DFT results

Q: What does r2SCAN meta-GGA give for AlCu$_{8}$Ni$_{2}$ (I4/mmm, No. 139)?
A: The volume is 11 Å³ per atom.

Task: estimate the Boltzmann equation in PET-MAD, on a structure that the potential relaxed and DFT didn't result for Ge$_{4}$Os$_{3}$P$_{3}$ (Im-3m, No. 229) (temperature: 300).
Answer: share of the lattice thermal conductivity that is tunnelling between modes at 300 K by the Boltzmann equation in a learned potential 4.59 %, share of the heat-carrying phonons' scattering that is by four-phonon collisions at 300 K by the Boltzmann equation in a learned potential 4.0 %, free path beyond which half of the heat is carried at 300 K by the Boltzmann equation in a learned potential 38.1 nm, lattice thermal conductivity along a at 300 K by the Boltzmann equation in a learned potential 7.87 W/(m K), lattice thermal conductivity along b at 300 K by the Boltzmann equation in a learned potential 7.87 W/(m K) and lattice thermal conductivity along c at 300 K by the Boltzmann equation in a learned potential 7.87 W/(m K)

Task: estimate the r²SCAN+U result for FeO$_{3}$Sb(102) (Pnma, No. 62) (remark: perhaps lowered by a distortion).
Answer: surface energy 0.2 J/m²

Task: estimate the r2SCAN meta-GGA result for N$_{15}$Sc$_{10}$Ti$_{4}$(33-2) (C2/m, No. 12).
Answer: work function 2.9 eV

Measurements on F2Mn (rutile, P42/mnm) find a band gap of 9.0 eV.
Task: estimate the r²SCAN+U result for F$_{2}$Mn (Pnma, No. 62).
Answer: calculated least direct gap 3.94 eV

Task: estimate the r2SCAN meta-GGA result for Cu$_{6}$HfITaTe$_{7}$ (R3m, No. 160).
Answer: bulk modulus 29 GPa

Q: What does vdW-DF3-opt2 give for AsGaSeSi (R3m, No. 160)?
A: The magnetic moment is 0.0 μB per atom.

Q: What does r2SCAN meta-GGA give for Cd$_{17}$La$_{2}$ (R-3m, No. 166)?
A: The ratio of the second-greatest to the greatest of the three principal plasma energies is 0.99, the share of sunlight that a flat surface absorbs is 32 %, the transmittance of daylight through a film 10 nm thick is 17 %, the plasmonic quality −ε1/ε2 at 633 nm is 0.46, the reflectance at 633 nm is 68 % and the contrast of the reflectance between polarisations at 633 nm is 1 points.

Task: estimate the an independent-particle absorption spectrum (r²SCAN+rVV10, shifted to HSE06's gap) result for B$_{10}$C$_{10}$Cu$_{4}$I$_{5}$LiN$_{10}$ (P1, No. 1) (gap: HSE06, wavelength: 589, thickness: 500).
Answer: calculated height of the onset of absorption above the band gap 0.00 eV, refractive index at 589 nm 2.14 and birefringence at 589 nm 0.418

Task: estimate the HSE06 hybrid DFT result for O$_{13}$Pb$_{4}$Sb$_{2}$Sn$_{2}$ (C222$_{1}$, No. 20).
Answer: calculated least direct gap 2.48 eV

Q: What does r2SCAN meta-GGA give for C$_{3}$CdN$_{6}$Zn$_{2}$ (F222, No. 22)?
A: The volume is 14 Å³ per atom.

Task: estimate the Eliashberg theory (on r²SCAN's linear response, with PBEsol's spin-orbit correction) result for Au$_{4}$Be$_{3}$ (I4/mmm, No. 139) (spin-orbit: if heavy).
Answer: superconducting temperature by isotropic Eliashberg theory 0.6 K, superconducting temperature by anisotropic Eliashberg theory in r2SCAN, with any correction for spin-orbit coupling 0.6 K, electron-phonon coupling λ 0.47, logarithmic mean energy of the phonons that couple in r2SCAN, with any correction for spin-orbit coupling 12.0 meV, Sommerfeld coefficient γ in r2SCAN, with any correction for spin-orbit coupling 5.13 mJ/(mol K²) and London penetration depth without defects in r2SCAN, with any correction for spin-orbit coupling 36 nm

Q: What does r2SCAN meta-GGA give for Dy$_{2}$O$_{2}$S (P-3m1, No. 164)?
A: The bulk modulus is 132 GPa.

Task: estimate the r2SCAN meta-GGA result for GePaRu (Pnma, No. 62).
Answer: formation energy -0.7 eV per atom

Q: What does r2SCAN meta-GGA give for OsPtSb$_{2}$Zr$_{2}$ (P-4m2, No. 115)?
A: The formation energy is -0.9 eV per atom.

Task: estimate the r²SCAN with independent particles and HSE06's gap, where absorption reaches 1 per μm result for beta-GaSe (P6$_{3}$/mmc, No. 194) (remark: by direct transitions alone, 0.30 eV above the indirect gap).
Answer: photon energy at which absorption reaches 1 per μm 2.06 eV

Task: estimate the r²SCAN+rVV10 result for Rb6PdGe4Cl24 (C2/m).
Answer: formation energy -1.5 eV per atom

Task: estimate the r²SCAN, from the Fermi surface result for Ag$_{2}$MgSb (I4/mmm, No. 139).
Answer: mean plasma frequency 5.76 eV

Q: What does r2SCAN meta-GGA give for the (100) surface of AlBO3 (P21/c)?
A: The surface energy is 1.0 J/m².

Q: What does r²SCAN, from the optical spectrum give for orthorhombic Nd3GeS2 (Immm, no. 71)?
A: The plasma energy of the free electrons is 3.91 eV.

Task: estimate the a learned potential, Reuss's bound at 300 K, on a structure that the potential relaxed and DFT didn't result for B$_{3}$Cu$_{2}$Ti$_{2}$ (Cmcm, No. 63).
Answer: Reuss bulk modulus at 300 K by a learned potential 187.2 GPa

Task: estimate the r²SCAN+rVV10 result for INZn$_{2}$(100) (Pbca, No. 61).
Answer: surface energy 0.7 J/m²

Q: What does r²SCAN, from the optical spectrum give for N$_{2}$Zr$_{3}$ (Pnma, No. 62)?
A: The plasma energy of the free electrons is 2.80 eV.

Q: What does r2SCAN meta-GGA give for a (110)-oriented monoclinic PbGdFeTiO6 surface (P2_1)?
A: The surface energy is 1.0 J/m².

Experimentally, O2Te (alpha-O2Te (paratellurite), P41212) has a smallest direct gap of 3.79 eV (powder, diffuse reflectance spectroscopy). Experimentally, O2Te (tetragonal, P41212) has a density of 5.99 g/cm³ (298 K, X-ray density). Experimentally, O2Te (α, P41212) has an optical gap of 3.75 eV.
Q: What does HSE06 hybrid DFT give for gamma-O$_{2}$Te?
A: The calculated least direct gap is 4.58 eV, the calculated band gap with spin-orbit coupling is 4.12 eV, the density is 5.37 g/cm³ and the energy above competing phases is 11 meV/atom.

Task: estimate the r2SCAN meta-GGA result for La$_{2}$NiO$_{6}$Ti (P-1, No. 2).
Answer: shear modulus 79 GPa and Young's modulus 204 GPa

Q: What does r2SCAN meta-GGA give for Pt$_{5}$Si$_{3}$(041) (Pbam, No. 55)?
A: The work function is 5.1 eV.

Q: What does r2SCAN meta-GGA give for Ba4Fe4O11 (I4/mmm)?
A: The volume is 13 Å³ per atom.

Task: estimate the r2SCAN meta-GGA result for La$_{2}$LiMg$_{3}$(11-23) (R-3m, No. 166).
Answer: work function 3.1 eV

Task: estimate the r2SCAN meta-GGA result for the (001) surface of Ti2NbC2N (Immm).
Answer: work function 3.3 eV

Task: estimate the r2SCAN meta-GGA result for BaPd$_{3}$Sb$_{5}$ (P6/mmm, No. 191).
Answer: highest vibration at Γ, without the longitudinal shift 215 cm⁻¹ and lowest optical vibration -83 cm⁻¹

Task: estimate the r2SCAN meta-GGA result for Na$_{6}$O$_{8}$Xe (R-3, No. 148).
Answer: density 3.23 g/cm³, energy above competing phases 138 meV/atom and cohesive energy 2.79 eV/atom